DFT results

Compound	Symmetry	measured	Functional	Volume [Å³/atom]
ZnPt2O5	Pmn21, No. 31	-	hybrid DFT (HSE06)	10.8
fluorite-type praseodymium dihydride	-	volume = 13.80 Å³/atom (diffraction)	DFT (r2SCAN)	14.3
Ba8Be24O31	C2, No. 5	-	DFT (r2SCAN)	11.0
CmTiMoO6	Pna21, No. 33	-	r2SCAN+U	12.1
InSbTe	Pnma, No. 62	-	rev-vdW-DF2	33.5
arsenic telluride (As2Te3)	Pnn2, No. 34	As2Te3 (C2/m): volume = 28.47 Å³/atom (diffraction)	r2SCAN+rVV10	30.7
zinc cyanamide (ZnCN2)	I-4m2, No. 119	ZnCN2 (I-42d): volume = 13.16 Å³/atom (293 K, diffraction)	r2SCAN+rVV10	12.8
Mg2InSbTe2	Pmn21, No. 31	-	r2SCAN+rVV10	33.9
TaMo4N3	P-6m2, No. 187	-	DFT (r2SCAN)	11.7
AgGaTe2	I-42d	volume = 29.51 Å³/atom (diffraction)	DFT (r2SCAN)	30.7
CH2O2F2·HF	P-1	-	r2SCAN+rVV10	9.6
LiCuBe6Al	P3m1	-	DFT (r2SCAN)	9.5
MnCo4	R-3m, No. 166	-	DFT (r2SCAN)	11.4
ZnNiO3	R-3, No. 148	-	r2SCAN+U	9.4
Cu4Ti11S24	R-3, No. 148	-	hybrid DFT (HSE06)	18.7
LaGa(BO3)2	R-3, No. 148	-	DFT (r2SCAN)	11.0